Formula & Symmetry & System & Functional & Remark & Result & experiment \\
\hline
tetragonal BiCuO$_2$ & P4mm, tetragonal & - & DFT (PBE) & - & electronic density of states near the Fermi level (within about 0.2 eV) 0.183 states/eV per atom; average electron speed at the Fermi level 5.251 10⁵ m/s & - \\
Mo3ReS8 & Imm2 & +2.4% uniaxial strain along [100] & r2SCAN meta-GGA & - & calculated band-gap energy 0.00 eV & - \\
TiO2 & Pca21 & on the lattice of HfO2 & optB88-vdW & - & calculated band-gap energy 1.86 eV & unstrained TiO2 (anatase, I41/amd): band gap 3.2 eV \\
hexagonal HfKPBr$_2$ & P$\bar{6}$m2, hexagonal & - & PW91 & - & orientationally averaged effective hole mass (harmonic average) 1.217 mₑ; VRH shear modulus G 8.76 GPa; E$_{VRH}$ 24.50 GPa; C$_{11}$ 57.82 GPa; C$_{12}$ 54.55 GPa & - \\
monoclinic SnSi$_2$ & C2/m, monoclinic & - & DFT (PBEsol) & - & lattice parameter along the a axis 17.74 Å; b-axis lattice constant 3.997 Å; c-axis lattice parameter 8.307 Å; density 4.049 g/cm3; mean nearest-neighbour (NN) spacing 2.437 Å; β (conventional cell) 103.1 degrees & - \\
PbSnO3 & P4mm & - & HSE03 & - & calculated minimum vertical band gap 2.985 eV & PbSnO3 (Fd-3m): band gap 2.8 eV (powder, UV-vis diffuse reflectance) \\
monoclinic AlGa$_2$BN$_4$ & Cm, monoclinic & P = 1.5 GPa & rVV10 & doubtful & orientationally averaged effective hole mass (harmonic average) 0.705 mₑ & - \\
Sb$_2$Se$_2$Te & - & sheet, biaxial in-plane strain ε = +3% & SevenNet-0 (machine-learned potential) & - & E(ε) − E(0) 8.710 meV atom⁻¹; average in-plane stress σ$_{2D}$ (+ tensile, − compressive) 1.449 N/m & - \\
CaF2-type cobalt disilicide & - & uniaxially strained by +2% along [111], zero transverse strain & DFT (PBE) & - & lowest optical phonon frequency at Γ (imaginary shown as negative) 304.2 cm⁻¹ & - \\
cubic Ga$_3$Er & Pm$\bar{3}$m, cubic & - & WC & - & magnetic moment per atom 0.62 μ_B/atom & - \\
rhombohedral zinc tin trioxide & R3c, rhombohedral & -3.6% equibiaxial strain in (0001) & TASK & - & electron band mass 0.26 mₑ & - \\
NaCl-type barium monoselenide & - & -0.75% equibiaxial strain in (001) & DFT (PBEsol) & - & lowest optical phonon frequency at Γ (imaginary shown as negative) 104.1 cm⁻¹; average electronic part of the relative permittivity 5.625 & unstrained BaSe (rock-salt, Fm-3m): electronic permittivity 4.9 \\